SnO (Cmc21): theory against experiment

Volume. Calculations give 21.12 Å³/atom with vdW-DF, 17.97 Å³/atom with rev-vdW-DF2, 17.18 Å³/atom with PET-OMat-S+D3(BJ) (machine-learned potential), 18.77 Å³/atom with rVV10, 17.51 Å³/atom with PBE+D3(BJ) and 16.86 Å³/atom with LDA. Experiment gives 19.88 Å³/atom (diffraction).